Simulation summary

## trigonal Ni2PtCu4Al3 intermetallic [P3m1, #156], at 4 GPa
PET-OMat-S (machine-learned potential) results
volume per atom: 13.8 Å³ per atom

## orthorhombic zirconium iridium silicide ZrIr2Si [Cmcm, #63], -1.5% biaxial strain in the (010) plane
DFT (r2SCAN) results
volume per atom: 15.3 Å³ per atom

## CaAuCdGe2 [I-4m2]
DFT (r2SCAN) results
volume per atom: 21.3 Å³ per atom

## tetragonal Zr3W2 intermetallic [I4/mmm, #139]
hybrid DFT (HSE06) results
volume per atom: 19.9 Å³ per atom

## Ni3Co [P63/mmc]
PET-OMat-S (machine-learned potential) results
volume per atom: 10.8 Å³ per atom

## orthorhombic magnesium tantalum oxide MgTaO3 [Cmcm, #63]
DFT (r2SCAN) results
volume per atom: 15.3 Å³ per atom

## triclinic Zr2CrWTa4C8 [P-1, #2], +1.5% biaxial strain in the (001) plane
DFT (r2SCAN) results
volume per atom: 11.5 Å³ per atom

## monoclinic La4Zn4Al3In intermetallic [Pm, #6], -1.5% uniaxial strain along [100]
CHGNet 0.3.0 (machine-learned potential) results
volume per atom: 23.9 Å³ per atom

## tetragonal Ir2PdZn5 intermetallic [I4/mmm, #139]
DFT (PBEsol) results
volume per atom: 13.5 Å³ per atom

## orthorhombic IrIn2 intermetallic [Fddd, #70]
DFT (PBEsol) results
volume per atom: 19.6 Å³ per atom

## ZnGa2O4 spinel
vdW-DF3-opt1 results
volume per atom: 10.4 Å³ per atom

## trigonal RbAgSiBr6 [P312, #149]
DFT (PBEsol) results
volume per atom: 33.8 Å³ per atom

## tetragonal YPt2B2C [I4/mmm, #139], +1% uniaxial strain along [001]
DFT (PBEsol) results
volume per atom: 12.7 Å³ per atom

## monoclinic barium bismuth oxide Ba2Bi2O5 [P2_1/c, #14], +1.5% uniaxial strain along [010]
SevenNet-0+D3(BJ) (machine-learned potential) results
volume per atom: 18.7 Å³ per atom

## CrFe5Al2 [I4/mmm]
DFT (r2SCAN) results
remark: doubtful: it relaxed to a cell whose proportions differ from the given one's by over 8%
volume per atom: 12.3 Å³ per atom

## monoclinic niobium phosphide Nb2P3 [C2/m, #12]
hybrid DFT (HSE06) results
volume per atom: 17.2 Å³ per atom

## rhombohedral titanium platinum sulfide Ti3PtS8 [R-3m, #166], at 4.5 GPa
rev-vdW-DF2 results
volume per atom: 17.7 Å³ per atom

## N-Nb2O5, -2% biaxial strain in the (001) plane
DFT (r2SCAN) results
volume per atom: 13.7 Å³ per atom
expt.: unstrained Nb2O5 (C2/c): volume = 11.91 Å³/atom (diffraction)

## HfMoN2 [P-6m2], at 8 GPa
PET-OMat-S (machine-learned potential) results
volume per atom: 10.8 Å³ per atom

## Sr2CaGa2P4 [P1], +1% uniaxial strain along [100]
DFT (PBEsol) results
volume per atom: 23.5 Å³ per atom

## MnAs2O6 [P-31m], spins parallel
MS1 results
volume per atom: 10.7 Å³ per atom

## triclinic C24H20ClNO2Te2 [P-1, #2]
rVV10 results
volume per atom: 11.0 Å³ per atom

## monoclinic scandium tantalum carbide Sc2TaC2 [C2/c, #15], -3% biaxial strain in the (001) plane
HISS+SOC results
volume per atom: 13.7 Å³ per atom

## orthorhombic titanium silicide Ti3Si [Cmcm, #63]
DFT (r2SCAN) results
volume per atom: 15.4 Å³ per atom